Computed values

| crystal | symmetry | system | method | V/N [Å3/atom] | measured |
|---|---|---|---|---|---|
| C15 NbCo2 | Fd-3m | -0.75% biaxial strain in the (110) plane | GGA-PBE | 12.5 | unstrained NbCo2 (Fd-3m): volume 12.95 Å³/atom (diffraction) |
| tricalcium tungstate (Ca3WO6) | R-3 | ε_biax = -1% in the (0001) plane | GGA-PBEsol | 13.6 | unstrained Ca3WO6 (P21/c): volume 12.91 Å³/atom (diffraction) |